Calculated properties

formula & symmetry & case & method & theoretical band gap E$_g$ [eV] & lab value \\
\hline
CsLiCdS2 & P3m1 & - & HSE & 2.49 & - \\
Au$_2$Al$_2$SeTe$_3$ & P3m1 & - & HSE & 0.00 & - \\
La$_2$AgCuSi$_2$ & P$\bar{6}$m2 & - & vdW-DF3-opt2 & 0.00 & - \\
CaZrRhAl & F-43m & - & HSE & 1.56 & - \\
Hf$_2$ZrTaSe$_2$Te$_6$ & P1 & - & rVV10 & 0.00 & - \\
HfZrTi$_2$As$_2$ & I4mm & at 10 GPa & r²SCAN & 0.00 & - \\
Ba$_3$SrO$_4$ & Cmmm & - & GGA-PBEsol & 1.91 & - \\
LaMnSi3 & I4mm & - & r²SCAN & 0.00 & - \\
ScIn$_2$AlN$_4$ & R$\bar{3}$m & +2.4% biaxial strain in the (0001) plane & DFT-LDA & 1.73 & - \\
HfO$_2$ & P4$_2$/nmc & - & M06-SX & 6.80 & HfO2 (amorphous): band gap 5.7 eV (electron energy loss spectroscopy) \\
Cu$_2$TiAs$_2$ & P$\bar{3}$m1 & on the lattice of Cu2HfAs2 & SG4 & 0.00 & - \\
Zr$_2$MoAu & Fm$\bar{3}$m & on the lattice of Ti2MoAu & r²SCAN-L & 0.00 & - \\
BiGaO3 & Pcca & +1.5% biaxial strain in the (010) plane, other dimensions held & B1WC & 3.04 & - \\
Be2Mg2Se3Te & R3m & - & DD-RSH-CAM & 2.65 & - \\
LaThN$_2$I & P2$_1$/m & at 2 GPa & r²SCANh & 3.01 & - \\
YPdP & P6$_3$/mmc & +1% biaxial strain in the (0001) plane & DFT-LDA & 0.00 & - \\
TaNb3Ni2 & Fmm2 & - & DFT-LDA & 0.00 & - \\
chalcopyrite CuBS$_2$ & - & - & HSE & 2.76 & band gap 3.61 eV (powder, UV-Vis diffuse reflectance) \\
GaAl3N4 & C2/m & - & MS2 & 3.64 & Al0.75Ga0.25N (alloy, wurtzite, P63mc): band gap 5.25 eV (film, 300 K, deep-UV photoluminescence) \\
Zr$_2$Ta$_2$SiGe & Imma & +1% biaxial strain in the (001) plane & OFR2 & 0.00 & - \\
CaHfO$_3$ & C2/m & - & PBE0+SOC & 5.95 & - \\
Mg$_3$HgTe$_4$ & P$\bar{4}$3m & +3% uniaxial strain along [001] & r²SCAN+D3(BJ) & 1.52 & - \\
TeO2 & C2/c & - & HSE06+D3(BJ) & 3.85 & TeO2 (amorphous): optical gap 3.37 eV \\
SiSe$_2$O$_6$ & P2$_1$/c & - & optPBE-vdW & 4.17 & - \\
rhombohedral AuSr2N & R-3m & in the unit cell of Ca2AuN & WC & 0.18 & - \\
LiGaSe2 & P-4m2 & on the lattice of LiGaS2 & PBEsol+D3(BJ) & 1.63 & unstrained LiGaSe2 (Pna21): band gap 3.13 eV (295 K, optical transmittance) \\
tetragonal YOF & P4/nmm & +3% shear strain between [110] and [001] & DFT-LDA & 5.13 & unstrained YOF (R-3m): band gap 7.2 eV (powder) \\
Ba$_2$Te$_2$SeS & P1 & +1.2% biaxial strain in the (001) plane & HSE & 1.42 & - \\
Ti$_6$NbV$_2$Zn$_3$ & Cmmm & - & GGA-PBEsol & 0.00 & - \\
RbLiZnSe$_2$ & I$\bar{4}$m2 & - & GGA-PBEsol & 1.88 & - \\
Ca$_3$CoC$_4$ & C2/m & -0.5% biaxial strain in the (100) plane & HSE & 0.00 & - \\
K2Na2SiCN4 & Cm & - & HSE & 2.19 & - \\